First-principles data

At the rigid-ion Morse (force field) level, hexagonal GeO₂ (ε_[11̄00] = +1.6%, uniaxial) shows an average volume per atom of 17 Å³/atom. In the lab, unstrained GeO2 (P3121) shows a volume of 13.54 Å³/atom (298 K, diffraction).